Calculated properties

1. pyrophanite (MnTiO3), biaxially strained by -1.5% in the (0001) plane: DFT (r2SCAN) volume 11 Å³/atom [experiment: unstrained MnTiO3 (R-3): volume = 10.89 Å³/atom (diffraction)]
2. Li3NbS4 (space group P-43m): DFT (PBEsol) volume 27 Å³/atom
3. NaLiFe2P2 (space group P4mm): PET-MAD-S 1.6 (machine-learned potential) volume 15 Å³/atom
4. CdZnO2 (space group P3m1): SevenNet-l3i5 (machine-learned potential) volume 15 Å³/atom
5. orthorhombic SrSnO3 (space group Pnma): DFT (PBE) volume 14 Å³/atom [experiment: volume = 13.07 Å³/atom (diffraction)]
6. Ca3Li3SbPAs (space group P-6): DFT (PBEsol) volume 21 Å³/atom
7. TiO2-II, uniaxial strain ∥ [001]: -0.8%: GFN1-xTB (tight binding) volume 9 Å³/atom [experiment: unstrained TiO2 (P42/mnm): volume = 10.41 Å³/atom (diffraction)]
8. InAlP2 (space group R3m), pressurized to 8 GPa: DFT (PBE) volume 21 Å³/atom
9. Fe4CoPd (space group Pm): PET-OMat-S (machine-learned potential) volume 12 Å³/atom
10. ZrSnO4 (space group P-3m1), biaxially strained by -0.75% in the (0001) plane: DFT (LDA) volume 13 Å³/atom
11. RuRhCo2Al4 (space group Pmm2), uniaxial strain ∥ [010]: -0.8%: DFT (PBEsol) volume 12 Å³/atom
12. TaPtSe4 (space group P2/m), pressurized to 3 GPa: r2SCAN+rVV10 volume 21 Å³/atom
13. Ag3CuIn4 (space group Pmm2): PET-OMat-S (machine-learned potential) volume 21 Å³/atom
14. zinc-blende SiC, uniaxial strain ∥ [001]: +1.2%: Tersoff (force field) volume 10 Å³/atom [experiment: unstrained SiC (F-43m): volume = 10.35 Å³/atom (diffraction)]
15. InBSb2 (space group P-4m2): DFT (PBEsol) volume 25 Å³/atom
16. Sr2BiTaO6 (space group Amm2): MACE-MPA-0 (machine-learned potential) volume 24 Å³/atom
17. NaSn3 (space group Pm-3m), uniaxial strain ∥ [001]: +2.4%: DFT (PBEsol) volume 26 Å³/atom
18. HgSnS2 (space group P4/mmm): MACE-MPA-0 (machine-learned potential) volume 23 Å³/atom
19. RuWCN (space group P63mc): MACE-MPA-0 (machine-learned potential) volume 10 Å³/atom
20. SrCa (space group Pm-3m): DFT (r2SCAN) volume 50 Å³/atom
21. TiVW2 (space group P2/m): PET-OMat-S (machine-learned potential) volume 16 Å³/atom
22. SbB3N4 (space group Pmm2): GFN1-xTB (tight binding) volume 13 Å³/atom
23. Cr2GaC MAX phase (space group P63/mmc), -3% uniaxial strain along [1-100]: MACE-MPA-0 (machine-learned potential) volume 11 Å³/atom
24. SnSi4C5 (space group R3m), biaxially strained by +1.5% in the (0001) plane: PET-OMAD-S+D3(BJ) (machine-learned potential) volume 11 Å³/atom
25. TaW2N3 (space group Amm2), biaxially strained by -1.5% in the (100) plane: DFT (PBEsol) volume 10 Å³/atom
26. SnGe (space group P3m1), biaxially strained by -1% in the (0001) plane: DFT (r2SCAN) volume 28 Å³/atom
27. Cu3FeSi4 (space group R3), pressurized to 5 GPa: PET-MAD-S 1.6 (machine-learned potential) volume 12 Å³/atom
28. LuGa3O6 (space group Cm), +1.2% biaxial strain in the (010) plane: DFT (PBE) volume 12 Å³/atom
29. In2GaAlO6 (space group P-6m2), biaxially strained by +2.4% in the (0001) plane: MACE-MPA-0 (machine-learned potential) volume 12 Å³/atom
30. InGa3O6 (space group Cm), uniaxial strain ∥ [001]: -3%: DFT (PBE) volume 12 Å³/atom
31. InGaAl8As10 (space group Cm): PET-MAD-S 1.6 (machine-learned potential) volume 23 Å³/atom
32. B1 NbC: DFT (LDA) volume 11 Å³/atom [experiment: volume = 11.16 Å³/atom (diffraction)]